r²SCAN+rVV10 gives cesium tetrafluorobromate (Immm) a V/N of 19 Å^3/atom.
Measurements on PrAsTe (Pnma) find a volume of 26.90 Å³/atom (153 K, diffraction). HSE06 gives PrAsTe (Pnma) a V/N of 28 Å^3/atom.
r2SCAN gives half-Heusler TaRhSn a V/N of 19 Å^3/atom.
r2SCAN gives Nd2Al3Si (P6/mmm) a V/N of 23 Å^3/atom.
r²SCAN+rVV10 gives K2NaSb (Cmcm) a V/N of 39 Å^3/atom.
optB86b-vdW predicts that gold gallium iodide (AuGaI4) (P2/c) has a V/N of 39 Å^3/atom.
r2SCAN predicts that Pd5Se4 (P21/c) has a V/N of 19 Å^3/atom.
r2SCAN predicts that CuCdP (F-43m) has a V/N of 17 Å^3/atom.